Ti (space group Fm-3m) by EAM (force field) → volume 17.9 Å³/atom [observed: Ti (P63/mmc): volume 17.66 Å³/atom (diffraction)]
Ir₂Ni₆GeSi₇ (space group Pm), +1% biaxial strain in the (001) plane by SevenNet-l3i5 (machine-learned potential) → volume 13.1 Å³/atom
Cs₂ZnSeSO₆ (space group R3̄m), +0.5% biaxial strain in the (0001) plane by MACE-MPA-0 (machine-learned potential) → volume 18.4 Å³/atom
Bi3SbTe6 (space group R3m), -0.5% biaxial strain in the (001) plane by PBE+D3(BJ) → volume 32.9 Å³/atom